Simulation summary

| compound | symmetry | system | functional | remark | result | measured |
|---|---|---|---|---|---|---|
| hexagonal yttrium orthoaluminate | P63/mmc, No. 194 | - | HSE06@PBE | - | calculated E_gap 5.40 eV | - |
| yttrium lutetium oxide (YLuO3) | P-3m1, No. 164 | biaxially strained by +0.5% in the (0001) plane | GGA-PBEsol | - | elastic strain energy 0.546 meV atom⁻¹; avg. in-plane stress (+ = tension) 1.526 GPa | - |
| α-germanium | - | - | r²SCAN | without LO-TO splitting | maximum zone-center phonon frequency (no LO-TO splitting) 295 cm⁻¹ | highest zone-centre phonon = 301 cm⁻¹ (diamond type, Raman scattering) |
| PtPdNi2 intermetallic | Cm, No. 8 | spin polarisation off | LDA | doubtful: it includes the strain energy of another functional's geometry | E − E(FM start) 22.67 meV per Ni atom | - |
| lanthanum tantalum oxide (LaTa3O9) | C2/m, No. 12 | uniaxially strained by -1% along [010] | r²SCAN | - | calculated minimum direct energy gap 2.988 eV | - |
| Y2Re4SiGeC2 | Amm2 | -1.2% biaxial strain in the (001) plane | r²SCAN | - | average volume per atom 15.6 Å^3/atom | - |
| indium arsenide | P63mc, No. 186 | in the InP lattice | GGA-PBE | - | c44 18.56 GPa; Poisson's ratio from the Hill-averaged bulk and shear moduli 0.368; longitudinal wave velocity of the polycrystalline aggregate 4.301 km s⁻¹; polycrystalline shear wave velocity 1.966 km s⁻¹; θD^el 221.4 K | unstrained InAs (F-43m): Poisson's ratio = 0.282 (isotropic average of measured elastic constants), longitudinal speed of sound = 4.28 km/s, transverse speed of sound = 2.35 km/s; unstrained InAs (cubic, F-43m): Debye temperature = 248 K (300 K) |
| gallium aluminum arsenide (Ga2AlAs3) | Imm2, No. 44 | uniaxially strained by +2% along [010] | GGA-PBEsol | without LO-TO splitting | maximum zone-center phonon frequency (no LO-TO splitting) 349 cm⁻¹ | - |
| FeCo7 intermetallic | P4/mmm, No. 123 | uniaxially strained by -1% along [100] | vdW-DF-C09 | - | magnetic moment 1.70 μB per atom | - |
| gallium scandium nitride (GaScN2) | P-4m2, No. 115 | - | GGA-PBE | - | formation energy per atom -1.13 eV atom⁻¹ | - |
| BrMg2P | R3m, No. 160 | -3% (11-20) biaxial strain, out-of-plane dimension fixed | GGA-PBE | - | elastic strain energy 8.916 meV atom⁻¹; avg. in-plane stress (+ = tension) -1.794 GPa | - |
| β-tungsten diphosphide | - | uniaxially strained by +2.4% along [100] | PW91 | - | mean density of states in a window of roughly ±0.2 eV centred on EF 0.191 states/eV per atom | - |